Calculated properties

YGa2 (P6/mmm) | r2SCAN meta-GGA | V/N: 21 Å³ per atom [measured: volume 21.10 Å³/atom (diffraction)]
In3Al3P4As2 (Cm) | DFT (PBE) | Al-site bond length averaged over the 4 nearest neighbours: 2.460 Å
GaAlP2 (Pmn21) | GFN1-xTB (tight binding) | Debye temperature derived from elastic moduli: 412.0 K
SrMgCoF6 (P-31c) | PBE+U | V/N: 14 Å³ per atom
Cs2AuAsCl6 (P4/mmm) | PET-MAD-S 1.6 (machine-learned potential) | incompressibility: 27 GPa
Sr2ZrNbO6 (P4/mmm), P = 4 GPa | DFT (PBEsol) | density of states within about 0.2 eV of the Fermi energy: 0.216 states/eV per atom
ceria (CeO2), (001) plane strained biaxially by +1% | PBE+D3 | computed electronic band gap: 1.8 eV [measured: unstrained CeO2 (fluorite, Fm-3m): band gap 3.25 eV (powder, diffuse reflectance)]
CuO2 (Fd-3m) | DFT (PBEsol) | net spin moment: 0.0 μB/atom
Ca2SnO4 (Pbam) | DFT (PBE) | electron effective mass: 0.37 m_0
Ni2BiBr (P-4m2) | PET-OMat-S (machine-learned potential) | formation energy from the elements: 0.2 eV/atom
Ga4Sb3As (P-43m), [001] axis strained by +2%, remaining dimensions unchanged | DFT (PBEsol) | density of states within about 0.2 eV of the Fermi energy: 0.023 states/eV per atom | E_strained − E_unstrained: 2.604 meV atom⁻¹ | uniaxial normal stress (compression negative): 1.678 GPa
Mn2Fe2PdNi11 (Amm2), (100) plane strained biaxially by -1% | DFT (PBEsol) | density of states within about 0.4 eV of the Fermi energy: 0.845 states/eV per atom | spin polarisation of the electronic states near the Fermi level: -21.13 % | maximum site-projected spin moment: 3.262 μ_B | E_strained − E_unstrained: 1.915 meV atom⁻¹ | ⟨σ∥⟩ (tension positive): -2.719 GPa
Hf2Ti2NbN5 (R3m) | DFT (PBE) | lattice parameter a: 3.115 Å | lattice constant c: 38.14 Å | crystallographic density Dx: 9.566 g/cm³ | mean distance to the closest neighbouring atom: 2.190 Å
Ti2InCN2 (Cm), -1% uniaxial deformation along [100] | DFT (PBE) (remark: doubtful: the average over energy may be far from the value at the Fermi level itself, and can even change the other way) | density of states within about 0.4 eV of the Fermi energy: 0.294 states/eV per atom
Cd6Se5Te (R3), -2% uniaxial deformation along [0001] | DFT-LDA | computed direct gap Eg,dir: 0.463 eV
Mn2CoNiGe2 (P-6m2), (0001) plane strained biaxially by -1.5% | DFT-LDA | net spin moment: 0.8 μB/atom
WNbAl10 (P312), -1% uniaxial deformation along [0001] | DFT (PBEsol) | average Poisson strain: 0.236 %
Cr3NiB2C (Cmcm) | DFT (PBE) | maximum site-projected spin moment: 0.000 μ_B
La4PbSb2 (I-42d) | DFT (PBE) | lattice parameter a: 9.775 Å | lattice constant c: 9.793 Å | crystallographic density Dx: 7.143 g/cm³ | mean distance to the closest neighbouring atom: 3.242 Å | shortest La–neighbor distance in the first coordination shell: 3.236 Å | largest La–ligand distance in the first coordination shell: 3.832 Å
BiSbS3, sheet | PET-OMat-S (machine-learned potential) (remark: without LO-TO splitting) | top zone-centre optical mode: 266 1/cm
MoTiSe4, two-dimensional crystal | DFT (PBEsol) | density of states within about 0.2 eV of the Fermi energy: 0.595 states/eV per atom
Cd2SnSe2Te (Imm2) | DFT (PBEsol) | density of states within about 0.2 eV of the Fermi energy: 0.230 states/eV per atom
InF3 (Pm-3m) | PET-MAD-S 1.6 (machine-learned potential) | incompressibility: 100 GPa
Co2OF3 (Imma) | PBE+U | lattice parameter a: 6.253 Å | unit-cell edge length b: 6.827 Å | lattice constant c: 6.379 Å